- La3MoN5 in I4/mcm: DFT-r2SCAN total magnetic moment per atom 0.0 μB per atom
- Cs3NaCu2Te2S in Cmcm, (130) surface: DFT-r2SCAN surface energy γ 0.2 J/m^2
- NiV2O6 in Pmma: r²SCAN+U formation energy per atom -2.1 eV per atom
- Li2CuP in P6_3/mmc: rev-vdW-DF2 cell volume per atom 13 A^3/atom; vs lab value: volume = 13.67 Å³/atom (150 K, diffraction)
- AgBiNiTeO6 in Pc: r²SCANh cell volume per atom 12 A^3/atom
- K2MgGe in Cmcm: DFT-r2SCAN ρ_calc 2.09 g/cc, E_compound − E_competing phases 43 meV atom⁻¹, energy of cohesion 1.99 eV per atom
- ordered In1.5Ga0.5O3 in Pna2_1: DFT-HSE06 computed energy band gap 2.9 eV
- Tl4WO5 in I4: evGW0 computed energy band gap 2.9 eV
- BaIrO3 in C2/c: DFT-r2SCAN equilibrium crystal shape (ECS) elongation 1.25, Wulff shape flatness 1.03, percentage of total facet area from the dominant form in the equilibrium morphology 21 %, mean surface energy of the equilibrium morphology 0.91 J/m^2, energy of formation of a 5 nm nanocrystal -1.690 eV per atom, degree of sphericity of the equilibrium crystal habit 0.94
- CaAu in Pnma: DFT-r2SCAN formation energy per atom -0.9 eV per atom
- Sc5Ir4Ga in P4/m, (211) surface: DFT-r2SCAN E_vac − EF 4.0 eV
- ordered Mg1.5Zn7.5GeF20 in P1: DFT-HSE06 computed energy band gap 4.8 eV